DFT results

1. Ag1 Ba1 Se3 Y1 (Cmcm), -2% biaxial strain in the (001) plane: MACE-MPA-0 (machine-learned potential) V/N 27 Å3/atom; vs experiment: unstrained Ag1 Ba1 Se3 Y1 (Cmcm): volume 26.36 Å³/atom (diffraction)
2. Cu12 Ni1 Pt1 (P-1): DFT (r2SCAN) V/N 12 Å3/atom
3. Ge1 N1 Sc3 (Pm-3m), at 12 GPa: N12 V/N 15 Å3/atom
4. Ga1 O4 V1 (Cmcm), -0.75% uniaxial strain along [100]: DFT (PBEsol) V/N 12 Å3/atom
5. Al1 Pt2 Ti1 (P4/mmm): SCAN V/N 14 Å3/atom
6. O8 Ti3 V1 (Pm): DFT (PBEsol) V/N 16 Å3/atom
7. Ba1 Se3 Ti1 (P3m1): WC V/N 26 Å3/atom
8. Al3 N4 Sc1 (R3m): vdW-DF V/N 12 Å3/atom
9. C1 Hf1 Nb1 S1 (P-6m2): MACE-MPA-0 (machine-learned potential) V/N 14 Å3/atom
10. P1 W1 (I41md): LDA+SOC V/N 14 Å3/atom; vs experiment: P1 W1 (Pnma): volume 14.39 Å³/atom (diffraction)
11. Ge1 N2 Sc3 (P63/mmc), at 1.5 GPa: PET-MAD-S 1.6 (machine-learned potential) V/N 14 Å3/atom
12. Ce1 F8 K2 Lu1 (P4/mmm): DFT (PBEsol) V/N 15 Å3/atom
13. Bi4 Ca1 Cs4 Mg2 Sr1 (Ama2): SevenNet-0 (machine-learned potential) (remark: doubtful: it relaxed to a cell whose proportions differ from the given one's by over 8%) V/N 45 Å3/atom
14. Mn5 S6 (P-31c): PET-OMat-S (machine-learned potential) (remark: not the ground state) V/N 16 Å3/atom
15. RbGeO (I4/mmm), at 1 GPa: DFT (PBEsol) V/N 25 Å3/atom
16. Fe3 Ni5 (R-3m), at 2.5 GPa: PET-OMat-S (machine-learned potential) V/N 11 Å3/atom
17. H3 Hg1 K1 (Pm-3m): DFT (PBEsol) V/N 13 Å3/atom
18. Al4 S1 Se1 Si2 (C2): WC V/N 22 Å3/atom
19. C1 Ti1 Zr1 (R3m): DFT (PBEsol) V/N 15 Å3/atom
20. rock-salt ZnS, started as rocksalt: CHGNet 0.3.0 (machine-learned potential) V/N 17 Å3/atom; vs experiment: ZnS (P63mc): volume 19.81 Å³/atom (diffraction)
21. Cu5 Ir4 Ni1 (P3m1): MACE-MPA-0 (machine-learned potential) V/N 13 Å3/atom
22. Cu2 Ge1 S4 Zn1 (Ama2): PET-OMat-S (machine-learned potential) V/N 19 Å3/atom
23. K3 O4 Sb1 (P-43n), -4.5% biaxial strain in the (001) plane: hybrid DFT (HSE06) V/N 20 Å3/atom
24. BiVCl6 (R-3): DFT (PBEsol) V/N 24 Å3/atom